GdNi in Cmcm, No. 63 by PBE+D3 (remark: in its own antiferromagnetic order) => net spin moment 0.00 μB per atom [observed: saturation moment per atom 3.6 μB (orthorhombic CrB type, earlier magnetization measurement)]